DFT results

SevenNet-l3i5 (machine-learned potential) gives Hg2HfZrSi2 (space group P-3m1) (remark: doubtful: it relaxed to a cell whose proportions differ from the given one's by over 8%) an E_f of -0.05 eV per atom.
PBE predicts that W3Re (space group Pm-3n, #223) has an average DOS within approximately ±0.2 eV of the Fermi level of 0.863 states/eV per atom.
PBE predicts that CuAu-ordered InGaP2 has a minimum optical phonon frequency ω_min at the Γ point (imaginary modes negative) of 80.79 cm^-1.
r2SCAN+D3(BJ) predicts that Hg (space group R-3m, #166) has a V/N of 25.6 Å3/atom. In experiments on Hg (P21/c), the volume is 45.13 Å³/atom (diffraction).
SCAN predicts that NaLiO (space group P63/mmc, #194) has a theoretical smallest valence-to-conduction band gap at the same k-point of 4.010 eV.
PBE gives NiCu2Al (space group P2/m, #10) (+1% biaxial strain in the (001) plane, other dimensions held) (remark: doubtful) an average in-plane stress (tensile positive) of 3.539 GPa.
PBEsol predicts that a sheet of MoZrTaSe6 has a theoretical band gap of 0.00 eV.
PBEsol predicts that GeIn2S2Te2 (space group Imm2) has an average DOS within approximately ±0.2 eV of the Fermi level of 0.289 states/eV per atom.
PBEsol gives Al4N3P (space group P-43m, #215) a minimum optical phonon frequency ω_min at the Γ point (imaginary modes negative) of 236.6 cm^-1.
PBEsol gives YAlS3 (space group Imma, #74) an E_f of -1.50 eV per atom.
PBEsol predicts that an ultrathin sheet of HfTaSe2Te2 (+4% uniaxial strain along a shortest lattice vector, other dimensions held) (remark: doubtful) has a work function φ of 4.47 eV.
r²SCAN gives Cd5ZnS5Se (space group P2, #3) (-1.5% uniaxial strain along [001]) a V/N of 24.8 Å3/atom.
PBE gives Mn2ZnTe3 (space group P-3m1, #164) (-1% uniaxial strain along [0001]) an average DOS within approximately ±0.2 eV of the Fermi level of 0.454 states/eV per atom, a spin polarisation near the Fermi level of 9.71 % and a maximum local spin moment of 4.167 μ_B.
PBEsol predicts that PbFe2HfO6 (space group R3, #146) has a V/N of 11.7 Å3/atom.
PBE gives Hg2CdTe3 (space group C2, #5) (+1.2% biaxial strain in the (001) plane) an E(ε) − E(0) of 0.614 meV/atom and an average in-plane stress (tensile positive) of 0.293 GPa.
RPBE gives Li6SnWS8 (space group P-42m, #111) a V/N of 30.2 Å3/atom.
PBEsol predicts that argutite (GeO2) has a minimum optical phonon frequency ω_min at the Γ point (imaginary modes negative) of 151.3 cm^-1, a mean high-frequency relative permittivity of 4.403 and a n∞ (orientational average) of 2.098. Experiment gives GeO2 (P42/mnm) an electronic permittivity of 4.4 (along c) and a refractive index of 2.05 (tetragonal, rutile).
HSE06@PBE gives brucite MgH2O2 (space group P-3m1, #164) (+2.25% shear strain between [0001] and [1-100]) a theoretical smallest valence-to-conduction band gap at the same k-point of 6.344 eV.
LDA gives Ga3AlP4 (space group P3m1, #156) a theoretical smallest valence-to-conduction band gap at the same k-point of 1.421 eV.
optB88-vdW gives 2H-NbSe2 (+1% biaxial strain in the (0001) plane, other dimensions held) an average DOS within approximately ±0.2 eV of the Fermi level of 0.949 states/eV per atom.
GW (G₀W₀@PBE) predicts that WSSe (space group P-3m1, #164) (remark: doubtful) has a theoretical smallest valence-to-conduction band gap at the same k-point of 2.379 eV. In experiments on WSSe (alloy, P63/mmc), the optical gap is 1.77 eV (1 layer, micro-photoluminescence peak).
PBEsol predicts that RuVO4 (space group P21/c, #14) (-2% biaxial strain in the (001) plane) has a unit-cell parameter a of 4.689 Å, a b lattice parameter of 4.673 Å, a c-axis lattice parameter of 4.869 Å, a density ρ of 6.724 g cm⁻³, a mean nearest-neighbor separation of 1.912 Å and a shortest Ru–neighbor distance in the first coordination shell of 1.948 Å.
revPBE predicts that AgFeC2O6 (space group R-3) (-3% uniaxial strain along [0001]) (remark: not the ground state) has a magnetization M of 0.50 Bohr magnetons per atom.
PET-MAD-S 1.6 (machine-learned potential) predicts that YSc3Al2N6 (space group Cm) has an E_f of -1.77 eV per atom.